Within r2SCAN+U, cesium potassium iron oxide (CsK2FeO4) in I-42m is found to have a volume per atom of 20.1 Å³ per atom.

GeAs2Te4 in R3m was studied in r2SCAN+rVV10, where its volume per atom equals 27.8 Å³ per atom.

Within r²SCAN, Pd2V3TeS6 in P-62m is found to have a volume per atom of 16.7 Å³ per atom.

Within r²SCAN, CuV2O6 in I4122 is found to have a volume per atom of 33.3 Å³ per atom.

TiV2B2C in Pmmn was studied in r²SCAN, where its volume per atom equals 9.5 Å³ per atom.

Experiment gives Na2HgO2 (I4/mmm) a volume of 15.58 Å³/atom (diffraction). Within r²SCAN, Na2HgO2 in Fddd is found to have a volume per atom of 15.9 Å³ per atom.

In the lab, RbCuO (I4/m) shows a volume of 22.12 Å³/atom (diffraction). rubidium copper oxide (RbCuO) in I41/amd was studied in r²SCAN, where its volume per atom equals 23.9 Å³ per atom.

Within PBE0, TlSbF6 in R-3 is found to have a volume per atom of 18.0 Å³ per atom.

SnTaOF5 in P-1 was studied in r2SCAN+rVV10, where its volume per atom equals 14.4 Å³ per atom.

Within HSE, NaLu2HF6 in C2 is found to have a volume per atom of 12.7 Å³ per atom.

Au4IrO4 in C2/m was studied in r²SCAN, where its volume per atom equals 15.1 Å³ per atom.

Experiment gives NO2 (P21/c) a volume of 13.54 Å³/atom (228 K, diffraction). nitrogen(IV) oxide in P-3m1 was studied in r2SCAN+rVV10, where its volume per atom equals 12.7 Å³ per atom.